With DFT-r2SCAN, we obtain for a (101)-oriented tetragonal Co4Pt5Cu surface (P4/mmm) (d_slab = 10.6 Å) a nearest-neighbor distance averaged over all atoms of 2.527 Å, a film thickness (nucleus to nucleus) of 9.828 Å and a minimum distance between any two atoms of 2.357 Å.

With HISS, we obtain for a (010)-oriented monoclinic Sc2V2O7 surface (C2/m) (d_slab = 13.3 Å) a net spin moment of 0.2 μ_B/atom.

Calculations on S(Br) (site 1 of 3) in monoclinic C6NH6Br3 (P21/m) (1-in-6 replacement) with r2SCAN+D3(BJ) yield a net μ_spin per cell of 0.999 μB and a largest local magnetic moment (spin contribution) of 0.379 μB.

Calculations on hexagonal LiBaP (P-6m2) with DFT-HSE06 yield a calculated bandgap of 1.4 eV.

Calculations on Cd(Au) in monoclinic CsAuNH3 (C2/c) (1-in-8 replacement) with DFT-PBEsol (remark: doubtful) yield a net μ_spin per cell of 0.332 μB and a largest local magnetic moment (spin contribution) of 0.022 μB.

Calculations on a neutral Ni-on-Si antisite (9-fold site) in Hf2ZrNi4Si4 (C2/m) (33-atom cell, from the pure elements) with DFT-HSE06 (remark: doubtful: it includes the strain energy of another functional's geometry) yield a defect formation energy of 2.1 eV.

With DFT-PBEsol, we obtain for monoclinic AgZnGaTe3 (Cm) (remark: doubtful: the gap is so narrow that the bands may be crossed or inverted) a calculated bandgap of 0.1 eV.

Calculations on Vac(Pd)× (site 5 of 5) in tetragonal ZrPd14Au (P4/mmm) (32-atom simulation cell, with respect to the elemental phases) with DFT-r2SCAN yield a defect formation energy of 1.4 eV.

Calculations on tetragonal Ag5Al4 (I4/mmm) with DFT-PBEsol yield a calculated bandgap of 0.0 eV.

Calculations on Sb(In) in 3R-AgInO2 (Sb doping level: 25%) with DFT-r2SCAN yield an a of 3.334 Å, a c lattice constant of 19.06 Å, a ⟨d⟩ from the doped site to its 6 NNs of 2.233 Å and a relative change in mean atomic volume of 3.661 %.

Calculations on tetragonal LiCuAlGaSe4 (I-4) with DFT-PBEsol yield an isotropic shear modulus μ (Hill approximation) of 23.28 GPa, a Hill Young's modulus E_H of 61.29 GPa, a highest phonon frequency at q = 0 for the cell used in the calculation of 390.2 1/cm, an energy relative to the composition-weighted average of LiCuAl2Se4 and LiCuGa2Se4 in their I-42m forms of 1.191 meV per atom, a ν_H of 0.316 and a polycrystalline P-wave velocity of 4.347 km s⁻¹.

Calculations on cubic Cs2NaTiCl6 (Fm-3m) with DFT-r2SCAN yield an a of 10.40 Å, a theoretical density of 3.240 g/cm^3, a nearest-neighbor distance averaged over all atoms of 2.717 Å and a minimum distance between any two atoms of 2.434 Å. As measured, it has a = 10.394 Å (X-ray powder diffraction).

With DFT-r2SCAN, we obtain for Ti2MoCoIr2Si3 (Amm2) a density of electronic states g(E) within roughly 0.4 eV on either side of the Fermi level of 0.667 states/eV per atom and an energy relative to the composition-weighted average of Ti2MoCo3Si3 and Ti2MoIr3Si3 in their Amm2 forms of -3.306 meV per atom.

With DFT (LDA), we obtain for Sb(Se) in tetragonal CuIn2AsSe2 (I-4m2) (1-in-10 replacement) (remark: doubtful: it includes the strain energy of another functional's geometry) an energy of substitution of 1.4 eV.

With r2SCAN-L, we obtain for N(O) (site 1 of 3) in rhombohedral Mg5ZnO6 (R32) (1-in-24 replacement) a net μ_spin per cell of 1 μB and a largest local magnetic moment (spin contribution) of 0.509 μB.

Calculations on a (10-10)-oriented hexagonal Ca3PdIn3Ge2 surface (P-62m) (d_slab = 18.9 Å) with DFT-HSE06 yield a calculated bandgap of 0.0 eV.